DFT results

## HgSSe₄Zn₄ (R3m)
GGA-PBEsol results
mean atomic volume: 22.9 Å3/atom

## matlockite-type ClGdO, uniaxial strain ∥ [001]: -1.5%
r²SCAN results
mean atomic volume: 17.3 Å3/atom

## CuF₆Ge (P3̄1c)
r²SCAN results
mean atomic volume: 11.3 Å3/atom

## Hf₂NiPt (P2₁/m)
r²SCAN results
mean atomic volume: 17.3 Å3/atom

## Ga₂Pt₂Zn (P3̄m1)
HSE results
mean atomic volume: 16.3 Å3/atom

## Sc4ZrAu (P4/mmm)
HSE results
mean atomic volume: 23.3 Å3/atom

## CaCu₄In (F4̄3m)
GGA-PBEsol results
mean atomic volume: 15.2 Å3/atom

## CS₁₄ (R3̄m), P = 3 GPa
LDA results
mean atomic volume: 19.9 Å3/atom
experiment: CS14 (R-3m) at ambient pressure: volume = 25.30 Å³/atom (diffraction)